{"formula": "ordered HgS₀.₅Te₀.₅", "sg": "No. 160", "case": "(11-20) face, 4.4 Å thick", "xc": "DFT-PBE", "calculated E_gap [eV]": 1.29}
{"formula": "2H-tungsten disulfide", "sg": "No. 194", "xc": "LDA (VWN)", "calculated E_gap [eV]": 0.92, "lab value": "band gap 1.35 eV (indirect, bulk)"}
{"formula": "Bi2Te3", "sg": "R-3m", "case": "sheet, 2 layers", "xc": "GLLB-SC", "calculated E_gap [eV]": 1.01, "lab value": "Bi2Te3 (rhombohedral tetradymite, R-3m): band gap 0.14 eV (film, 10 layers, 300 K, ARPES)"}
{"formula": "ordered Hf₀.₅Ti₀.₅Si", "sg": "No. 26", "xc": "optB88-vdW", "calculated E_gap [eV]": 0.00}